DFT results

Compound	Symmetry	System	expt.	Theory	Remark	Calculated energy gap [eV]
calcium copper oxide Ca$_{2}$CuO$_{3}$	No. 71	at 5 gigapascals	Ca2CuO3 (Immm) at ambient pressure: band gap 1.7 eV (electron spectroscopy)	DFT-HSE06	-	0.00
sodium copper carbide NaCuC$_{2}$	No. 123	-	-	DFT-HSE06	-	2.18
intermetallic Sr$_{3}$Al$_{2}$Sn$_{4}$	No. 12	-	-	HISS	-	0.00
Sr$_{2}$Ca$_{2}$SiGe	No. 74	+3% biaxial strain parallel to (001)	-	PBE0	-	1.72
ordered Sr$_{0.5}$Ca$_{0.5}$Se$_{2}$	No. 125	-	-	TASK	-	1.34
intermetallic ZrRhGa	No. 62	-	-	r2SCAN+SOC	-	0.00
N	R-3c	at 1 GPa	N2 (Pa-3): optical gap 8.5 eV (film, 6 K, VUV absorption)	GW (G0W0 from HSE06)	-	13.47
lutetium carbide Lu$_{3}$C$_{2}$	No. 164	-	-	DFT-HSE06	-	0.00
intermetallic Li$_{2}$RhGa	No. 216	-	-	HSE12s	-	0.00
titanium niobium carbide TiNb$_{5}$C$_{3}$	No. 146	-	-	DFT-r2SCAN	-	0.00
cesium potassium lead chloride Cs$_{2}$KPb$_{2}$Cl$_{8}$	No. 2	-	-	SOGGA	-	0.00
scheelite-type BaWO$_{4}$	No. 88	initial structure: C2/c	-	r2SCAN50	doubtful: a label or description may not fit the structure that was computed	9.51